First-principles data

With WC, we obtain for bunsenite (NiO) ((110)-plane biaxial strain: -3%) a magnetic moment of 0.79 μB per atom.
With EAM (force field), we obtain for Fe₂PtNi (Pmm2, #25) ((010)-plane biaxial strain: -1.5%) a volume of 11.5 Å³ per atom.
Calculations on MoNbN₂ (I4₁/amd, #141) with MACE-MPA-0 (machine-learned potential) (remark: without LO-TO splitting) yield a highest zone-center phonon of 404 cm⁻¹.
With r2SCAN+D3(BJ)-ATM, we obtain for wurtzite ZnO (P6₃mc, #186) (+1.6% uniaxial strain parallel to [11̄00]) a volume of 11.8 Å³ per atom. As measured, unstrained ZnO (P63mc) has a volume of 11.90 Å³/atom (298 K, diffraction).
Calculations on ordered Cd₀.₂Zn₀.₈S (R3m, #160) with DFT-PBEsol yield a lattice constant a of 3.844 Å, a lattice constant c of 47.61 Å, a density of 4.369 g/cm³ and a mean distance to the nearest neighbour of 2.337 Å.
With DFT-r2SCAN, we obtain for ScNbO4 (P-4m2) a lattice constant a of 3.496 Å, a lattice constant c of 5.201 Å, a density of 5.274 g/cm³ and a mean distance to the nearest neighbour of 2.010 Å.
Calculations on wurtzite AlSb (P6₃mc, #186) with DFT (LDA) yield a lowest optical phonon at the zone centre (negative if imaginary) of 44.87 cm⁻¹.
With DFT-PBE, we obtain for HfWSi₄ (Cmmm, #65) a volume of 14.9 Å³ per atom.
Calculations on LaFeO₃ (Pm3̄m, #221) (under an applied pressure of 3 GPa) with rSCAN yield a density of states within about 0.2 eV of the Fermi level of 0.333 states/eV per atom, a spin polarisation near the Fermi level of -43.95 % and a largest spin moment on one atom of 3.216 μB. When LaFeO3 (orthorhombic perovskite, Pnma) at ambient pressure is measured, the ordered moment is 4.6 μB (for Fe).
Calculations on Cs₂AgCoF₆ (Fm3̄m, #225) with DFT (LDA) yield a formation energy of -2.37 eV per atom.
Calculations on ZrS₂ (P2₁/c, #14) with DFT-PBEsol (remark: doubtful: it includes the strain energy of another functional's geometry) yield a formation energy of -1.58 eV per atom. Measurements on ZrS2 (P-3m1) find a formation enthalpy of -135.3 kcal/mol (298 K).
Calculations on Ca₂InSb (Amm2, #38) with DFT (LDA) yield a density of states within about 0.2 eV of the Fermi level of 0.671 states/eV per atom, a mean Fermi velocity of 3.646 10⁵ m/s, a shear modulus (Hill average) of 24.37 GPa, a Young's modulus (Hill average) of 61.85 GPa, a Poisson's ratio (Hill average) of 0.269 and a longitudinal speed of sound in a polycrystal of 4.063 km/s.
Calculations on AuCu3-type ThSn3 (Pm-3m) (-2% biaxial strain in the (001) plane) with DFT-r2SCAN yield a lowest optical phonon at the zone centre (negative if imaginary) of 67.32 cm⁻¹.
Calculations on ordered Sc₀.₄In₀.₂Al₀.₄N (R3̄m, #166) (R3̄m configuration, 25% heteroatomic pairs) with vdW-DF-cx (remark: doubtful: it includes the strain energy of another functional's geometry) yield a formation energy of -1.50 eV per atom.
Calculations on Rh₃PtNi₂Al₆ (P4mm, #99) with AM05 yield a calculated band gap of 0.00 eV.
Calculations on Ba₂TiRuO₆ (P4/mmm, #123) with DFT-HSE06 yield a calculated band gap of 0.00 eV.
Calculations on Al2PSb (R3m) with GW (G0W0 from PBE) yield a calculated smallest direct gap of 1.235 eV.
With r2SCAN+rVV10, we obtain for LaGdO3 (P3m1) (+2% biaxial strain in the (0001) plane) a magnetic moment of 1.40 μB per atom.
With PBE+D3(BJ), we obtain for ilmenite-type MgSnO₃ (under an applied pressure of 5 GPa) an enthalpy relative to the R32 structure of -13.56 meV/atom.
With GFN1-xTB (tight binding), we obtain for Al₃P₂As (P3m1, #156) (under +2.25% shear between [112̄0] and [11̄00]) an energy relative to the unstrained cell of 1.303 meV/atom and a shear stress of 0.866 GPa.
With BLYP, we obtain for PdAu (R3̄m, #166) a density of states within about 0.2 eV of the Fermi level of 0.673 states/eV per atom and a mean Fermi velocity of 4.820 10⁵ m/s.
Calculations on wurtzite MgTe ((0001)-plane biaxial strain: +1%) with DFT-HSE06 yield a calculated band gap of 3.02 eV. Experimentally, unstrained MgTe (β, wurtzite, P63mc) has a band gap of 3.49 eV (direct).
Calculations on PbAl₂HfO₆ (Imm2, #44) with mBJ yield a calculated smallest direct gap of 4.480 eV.
Calculations on ordered Ga₀.₂Sc₀.₆Al₀.₂N (R3m, #160) with DFT-PBE yield a calculated band gap of 0.73 eV.